Calculated properties

Within r²SCAN, Ag2Cr2SnS6 (space group C2) is found to have a calculated energy band gap of 1.27 eV. Within LAK, trigonal NiPt2Si3Ti3 (space group P3m1, no. 156) (-2% uniaxial strain parallel to [11-20]) is found to have a hole effective mass mh* harmonically averaged over directions of 0.895 m_0. Within MACE-MPA-0 (machine-learned potential), tetragonal SnTi7 (space group I4/mmm, no. 139) is found to have a lowest optical phonon frequency at Γ (imaginary shown as negative) of 45.45 cm-1. Within PET-OMat-S (machine-learned potential), tetragonal Ga2Nb3 (space group P4/mbm, no. 127) is found to have a volume of 17.1 Å³ per atom. As measured, it has a volume of 16.77 Å³/atom (diffraction). L12 GePt3 was studied in HSE06, where its C44 equals 67.31 GPa, its ν_VRH equals 0.390, its longitudinal acoustic velocity (polycrystalline average) equals 4.134 km s⁻¹, its speed of sound (shear waves, polycrystal) equals 1.757 km s⁻¹ and its Debye temperature (elastic) equals 239.3 K. monoclinic AlCsS2 (space group C2/c, no. 15) (uniaxial ε_[010] = -2.25%, ε⊥ = 0) was studied in r²SCAN, where its calculated energy band gap equals 4.19 eV. Within r²SCAN, cubic Cs2O6RbRh (space group Fm-3m, no. 225) (remark: doubtful) is found to have an average nearest-neighbor distance of 2.222 Å and a mean distance d_avg of the 6 nearest atoms from the Rh site of 1.853 Å. trigonal Ca2F2Se (space group P-3m1, no. 164) was studied in GGA-PBEsol, where its bulk elastic modulus equals 65 GPa. trigonal BIn3N2P2 (space group P3m1, no. 156) was studied in r²SCAN+D3(BJ), where its density of states within about 0.2 eV of the Fermi energy equals 0.079 states/eV per atom. orthorhombic perovskite bismuth indate (space group Pna21, no. 33) ((100)-plane biaxial strain: +2.25%, cell clamped out of plane) was studied in r²SCAN, where its average nearest-neighbor distance equals 2.166 Å, its shortest O nearest-neighbour distance equals 2.159 Å and its maximum first-shell bond length around oxygen equals 2.489 Å. rhombohedral Ba2BiO6Ta (pressurized to 6 GPa) was studied in GW (G₀W₀@PBEsol), where its strong-absorption onset (α = 10 μm⁻¹) equals 4.101 eV, its reflectance (589 nm) equals 15.09 %, its refractive index at 589 nm equals 2.270, its imaginary part of the refractive index at 589 nm equals 0.000, its refractive index at 193 nm equals 2.746 and its imaginary part of the refractive index at 193 nm equals 1.283. Within GGA-PBEsol, rhombohedral ordered RbMo0.5W0.5Cl6 (space group R-3m, no. 166) ((0001)-plane biaxial strain: +4.5%, cell clamped out of plane) is found to have a calculated energy band gap of 0.00 eV.